DFT results

hexagonal MnNiGe, -2% biaxial strain in the (0001) plane by DFT-LDA => calculated band-gap energy 0.0 eV
HfMo2N3 (space group P-6m2), +3% biaxial strain in the (10-10) plane by DFT (PBEsol) => density of states within about 0.4 eV of the Fermi energy 0.437 states/eV per atom
Ta4GeC3 (space group P-43m), +1% uniaxial strain along [001] by PBE+SOC => calculated band-gap energy 0.0 eV
SrSn3O4, nanosheet by PW91 => E_form -1.6 eV atom⁻¹
MoIr (space group P-6m2) by DFT (PBEsol) => volume per atom 15 A^3/atom [measured: MoIr (Pmma): volume 14.64 Å³/atom (diffraction)]
Li5NCl2 (space group R-3m), at 3 GPa by PET-MAD-S 1.6+D3(BJ) (machine-learned potential) (remark: without LO-TO splitting) => highest phonon wavenumber at q = 0 (without LO–TO splitting) 751 1/cm
PbSi2S (space group Cm) by rev-vdW-DF2 => density of states within about 0.4 eV of the Fermi energy 0.280 states/eV per atom
YIn2GaO6 (space group R3), +2% uniaxial strain along [1-100], other dimensions held by HSE06 hybrid DFT => calculated E_g^dir 3.490 eV